Calculated properties

Calculations on NaBiTe2 in I41/amd with HSE06 (remark: without spin-orbit coupling) yield a computed band gap of 0.8 eV.

With HSE06, we obtain for Bi2SeS2 in R-3m a computed band gap of 1.6 eV.

Calculations on CuZnAuSiTe₄ in I4̄, no. 82 with r2SCAN+rVV10 yield a computed band gap of 0.3 eV.

Calculations on Ba₃In₂O₆ in I4/mmm, no. 139 with evGW0 yield a computed band gap of 2.7 eV. Experimentally, it has a band gap of 2.8 eV (tetragonal, powder).

With HSE06, we obtain for Bi₄O₄Se₃ in Amm2, no. 38 a computed band gap of 1.3 eV.

With DD-r2SCANH with spin-orbit coupling, we obtain for Zn₂GaO₂N in Cmc2₁, no. 36 a computed band gap of 3.3 eV.

Calculations on HfTi₂C₃ in P3̄m1, no. 164 with r²SCAN yield a computed band gap of 0.0 eV.

Calculations on rock-salt CaS in Fm-3m with HSE06+D3 yield a computed band gap of 3.3 eV. Experiment gives it a band gap of 4.4 eV (indirect).

Calculations on Li4Cr5Ti3O16 in Cm with r2SCAN+U yield a computed band gap of 0.2 eV.

With DD-RSH-CAM with spin-orbit coupling, we obtain for CaSnO3 in Pnma a computed band gap of 5.5 eV. When it is measured, the band gap is 4.4 eV (orthorhombic perovskite).

Calculations on YMn₄In₄Al₄ in I4/mmm, no. 139 with r²SCAN yield a computed band gap of 0.0 eV.

With HSE06, we obtain for ordered Mg₀.₂Zn₀.₈Se in P3m1, no. 156 a computed band gap of 2.5 eV.

With HSE06, we obtain for SrSi₄O₉ in P321, no. 150 a computed band gap of 6.6 eV.

With an optimally tuned hybrid with spin-orbit coupling, we obtain for La₂O₂Te in P3̄m1, no. 164 a computed band gap of 2.3 eV.

With HSE06, we obtain for anatase-type ZrO₂ in I4₁/amd, no. 141 a computed band gap of 5.6 eV. Experiment gives ZrO2 (phase not stated) a band gap of 5.8 eV (gate oxide).

With HSE06, we obtain for CeHf₇O₁₆ in P1, no. 1 a computed band gap of 3.7 eV.

With HSE06, we obtain for Sr5Bi2O2 in P4/mmm a computed band gap of 1.2 eV.

Calculations on Sb₃Se₂ in R3̄m, no. 166 with r2SCAN+rVV10 yield a computed band gap of 0.0 eV.

Calculations on Ba3WO6 in Fm-3m with HSE06 yield a computed band gap of 4.1 eV.

With HSE06, we obtain for NaAlTe₂ in I4/mcm, no. 140 a computed band gap of 2.1 eV.

With r²SCAN, we obtain for γ-Ti₃O₅ a computed band gap of 0.0 eV. Experimentally, Ti3O5 (C2/m) has a band gap of 0.14 eV.

With r2SCAN+D4, we obtain for AcSiSe₃ in P2₁/c, no. 14 a computed band gap of 2.8 eV.

With r2SCAN+rVV10, we obtain for CdGa₂Se₄ in I4/m, no. 87 a computed band gap of 1.5 eV. Experiment gives CdGa2Se4 (I-4) a band gap of 2.43 eV.

Calculations on BeZnGe₂As₄ in I4̄, no. 82 with HSE06 yield a computed band gap of 1.3 eV.

Calculations on GePo2O6 in P21/c with an optimally tuned hybrid with spin-orbit coupling yield a computed band gap of 4.6 eV.

Calculations on Si₂Se in Cmcm, no. 63 with HSE06 yield a computed band gap of 0.5 eV.

Calculations on CuHg₂GaS₄ in I4̄2m, no. 121 with TASK yield a computed band gap of 0.7 eV.

With DD-r2SCANH with spin-orbit coupling, we obtain for Sr₃Ge₂O₇ in I4/mmm, no. 139 a computed band gap of 4.5 eV.

Calculations on Cs₂Mg₂Te₃ in C2/m, no. 12 with HSE06 with spin-orbit coupling yield a computed band gap of 2.4 eV.

Calculations on ordered Ba₁.₅Sr₁.₅BiN in P6₃/mmc, no. 194 with r2SCAN+rVV10 yield a computed band gap of 1.0 eV.

With an optimally tuned hybrid with spin-orbit coupling, we obtain for ZnC₂O₄N₄H₆ in Pc, no. 7 a computed band gap of 8.8 eV.

Calculations on HgZn4S5 in R3m with HSE06 yield a computed band gap of 2.0 eV.